Computed values

Ga4Ba2SeS3Te4 in Pm / PET-MAD-S 1.6 (machine-learned potential) / shear modulus (Hill average) 15.55 GPa / Young's modulus (Hill average) 39.30 GPa / highest zone-centre vibration of the computed cell 352.0 cm⁻¹ / energy of mixing from BaGa2Se2Te2 and BaGa2S2Te2 in the Cccm structure -0.081 meV/atom / Poisson's ratio (Hill average) 0.264 / longitudinal speed of sound in a polycrystal 3.233 km/s
CuBaSb in P-6m2 / r2SCAN (remark: without LO-TO splitting) / highest zone-center phonon frequency 166 cm-1
Nb2TaP3 in Imm2 / HSE06 / calculated band gap 0.00 eV
Sn2BaRb2Te4 in C2/m, at the lattice parameters of Cs2BaSn2Te4 / PBEsol (remark: without LO-TO splitting) / highest zone-center phonon frequency 156 cm-1
Mg2CaP2 in P-3m1, -3.6% [0001] uniaxial strain / PBEsol / lowest optical phonon at the zone centre (negative if imaginary) 169.3 cm⁻¹ / mean lattice thermal conductivity at 300 K 9.021 W/(m K) / lattice thermal conductivity across the c axis at 300 K 8.896 W/(m K) / lattice thermal conductivity along the c axis at 300 K 9.271 W/(m K) / mean lattice thermal conductivity at 300 K with a single isotope of each element 9.251 W/(m K)
Ti2Se in P63/mmc / r2SCAN / volume 17.5 Å³/atom; vs lab value: Ti2Se (Pnnm): volume 16.46 Å³/atom (diffraction)
CaLiIn5 in P4/mmm / MS1 / calculated band gap 0.00 eV
Be5Se2Te3 in I-4m2, under 12 GPa pressure / HSE06 / calculated band gap 2.21 eV
AgPtY2 in P4/mmm / PET-OMat-S (machine-learned potential) (remark: without LO-TO splitting) / highest zone-center phonon frequency 177 cm-1
Zn6SSeTe4 in P3m1 / PET-MAD-S 1.6 (machine-learned potential) / shear modulus (Hill average) 26.31 GPa / Young's modulus (Hill average) 67.63 GPa / elastic constant C11 88.62 GPa / elastic constant C12 37.19 GPa / elastic constant C13 28.92 GPa / elastic constant C33 105.7 GPa
K4H2ClBr in P2/m, -3% biaxial strain in the (001) plane / HSE06 / calculated band gap 4.68 eV
Au3Pt2Y in Imm2 / PBEsol / density of states within about 0.2 eV of the Fermi level 0.290 states/eV per atom / Drude plasma energy (mean over directions) 3.463 eV / resistivity times mean free path, ρλ (mean over directions) 22.69 10⁻¹⁶ Ω m²
Cu2LaSi3 in P6/mmm / PBEsol / lowest optical phonon at the zone centre (negative if imaginary) 110.1 cm⁻¹
Mg2AlIn3O8 in R-3m / PBEsol / elastic constant C13 92.18 GPa / elastic constant C33 264.8 GPa / elastic constant C44 62.62 GPa / Poisson's ratio (Hill average) 0.306 / longitudinal speed of sound in a polycrystal 6.613 km/s / transverse speed of sound in a polycrystal 3.499 km/s
HfBaAs2O8 in P-3 / MACE-MPA-0+D3(BJ) (machine-learned potential) (remark: without LO-TO splitting) / highest zone-center phonon frequency 908 cm-1
PbSnSeTe in Pmn21 / r²SCAN+rVV10 (remark: without LO-TO splitting) / highest zone-center phonon frequency 179 cm-1